First-principles data

crystal; symmetry; functional; volume [A^3/atom]; observed
Na2Ba6Mn2Ta2O17; P-3m1; r2SCAN+U; 15.1; -
Sn3Sb2As; I4/mmm; r2SCAN+rVV10; 26.9; -
CsZn2CrBr8; R-3; r2SCAN+U+rVV10; 29.1; -
BaCa2MnSe4; Cmcm; r2SCAN+rVV10; 27.4; -
Ti3NbGa2; P-3m1; r²SCAN; 16.1; -
Na5PbO5; C2/m; r²SCAN; 13.9; -
Tl2CrCl5; P4/mmm; r2SCAN+U+rVV10; 27.8; -
ScNiIn; P-62m; r²SCAN; 17.6; -
C18H18ClN3O4; P1; r2SCAN+rVV10; 9.5; volume = 9.96 Å³/atom (120 K, diffraction)
ScZn2Al; P4/mmm; r²SCAN; 16.6; -
Ca5Au2Ge2; Cmce; r²SCAN; 26.2; -
Ba2Pt3Zn5; Ibam; r²SCAN; 21.0; -
RbPuMo2O8; P-3m1; r²SCAN; 20.4; -
TiPtGa2; P4/mmm; r²SCAN; 15.1; -
CaAg5F8; I-4; r²SCAN; 13.5; -
La3IrPd2Sn3; P-62m; r²SCAN; 23.7; -
AgCoS2; R-3m; r²SCAN; 17.2; -
ThZnGe2; I4/mmm; r²SCAN; 21.1; -
Zn5Ga; Cmmm; r²SCAN; 14.8; -
InPaGe2O8; I-4m2; r²SCAN; 12.7; -
NiCd; Fd-3m; r²SCAN; 15.2; volume = 15.39 Å³/atom (diffraction)
Y2SnI2; P-3m1; r2SCAN+rVV10; 35.2; -
CaAgCoF6; Cc; r2SCAN+U; 14.3; -
Sr2CdIrO6; C2/m; r²SCAN; 13.6; -